Q: What does DFT (r2SCAN) give for CoNi2 (R-3m, rhombohedral)?
A: The average volume per atom is 10.6 Å3/atom.

Q: What does r2SCAN+rVV10 give for Ba3Zr2S7 (Cmcm, orthorhombic)?
A: The average volume per atom is 25.4 Å3/atom.
As measured, Ba3Zr2S7 (I4/mmm) has a volume of 26.55 Å³/atom (295 K, diffraction).

Q: What does r2SCAN+rVV10 give for Ag12Ti5SnS18 (P1, triclinic)?
A: The average volume per atom is 19.8 Å3/atom.

Task: estimate the DFT (r2SCAN) result for W9C10 (P-6, hexagonal) (without spin polarization).
Answer: average volume per atom 10.3 Å3/atom

Task: estimate the DFT (r2SCAN) result for BiRhS (P2_13, cubic).
Answer: average volume per atom 19.7 Å3/atom

Q: What does DFT (r2SCAN) give for Mg2InAlO5 (R3m, rhombohedral)?
A: The average volume per atom is 11.3 Å3/atom.

Q: What does DFT (r2SCAN) give for Cs2LiGe3Sb (P2_13, cubic)?
A: The average volume per atom is 33.8 Å3/atom.

Q: What does DFT (r2SCAN) give for SrMgSi (Pnma, orthorhombic)?
A: The average volume per atom is 25.3 Å3/atom.

Q: What does DFT (r2SCAN) give for BaPdIn2 (Cmcm)?
A: The average volume per atom is 27.3 Å3/atom.

Task: estimate the r2SCAN+U+rVV10 result for V2O5 (P4/nmm, tetragonal).
Answer: average volume per atom 12.4 Å3/atom
In the lab, V2O5 (Pmmn) shows a volume of 12.65 Å³/atom (diffraction).

Task: estimate the r2SCAN+rVV10 result for K(HNO3)2(NO3) (P1) (no spin).
Answer: average volume per atom 12.6 Å3/atom

Q: What does r2SCAN+D4 give for Nb7S2 (I4/mmm)?
A: The average volume per atom is 17.4 Å3/atom.